BaCa4Co2N4 (P4/ncc): calculated and measured properties

Volume. Calculations give 19.03 Å³/atom with r²SCAN. In the lab it is 19.33 Å³/atom (295 K, diffraction).